Calculated properties

1. Cd2Sb2O7 (cadmium pyroantimonate) (Fd-3m, #227), uniaxial [001] strain of +1%: PBE+D3 calculated electronic band gap 0.34 eV
2. InGa2P3 (P3m1, #156), ε_biax = -3.6% in the (11-20) plane: rSCAN calculated electronic band gap 1.03 eV
3. SnSi5N8 (R-3m, #166): HSE06@PBE calculated electronic band gap 3.80 eV
4. AuAlF4 (Cmmm, #65): HSE06@PBE calculated electronic band gap 1.85 eV
5. Ge (germanium), nanosheet: HSEsol calculated electronic band gap 0.00 eV
6. WMo2Si6 (C222, #21), uniaxial [001] strain of -1.6%: PBE0 calculated electronic band gap 1.05 eV
7. hexagonal lanthanum oxide (P-3m1, #164): GW (G0W0@PBE) calculated electronic band gap 5.19 eV [experimental value: band gap = 5.4 eV]
8. wurtzite boron arsenide, ε_biax = +1% in the (0001) plane: GW (G0W0@PBE) calculated electronic band gap 1.69 eV [experimental value: unstrained BAs (zincblende, F-43m): band gap = 1.83 eV (single crystal, UV-Vis transmission)]
9. Ti5NiBSi2 (Amm2), +2% biaxial strain in the (001) plane: PBEsol calculated electronic band gap 0.00 eV
10. Sc2BN3 (P-3m1, #164): LDA calculated electronic band gap 0.00 eV
11. Bi2TeSe (P3m1, #156), +2% (0001) biaxial strain, out-of-plane dimension fixed: LDA (remark: doubtful: the gap is so narrow that the bands may be crossed or inverted) calculated electronic band gap 0.06 eV
12. 2H-SiC (P63mc), +2.25% shear strain between [0001] and [1-100]: GW (G0W0@PBE) calculated electronic band gap 3.08 eV [experimental value: unstrained SiC (2H, P63mc): band gap = 3.3 eV (indirect)]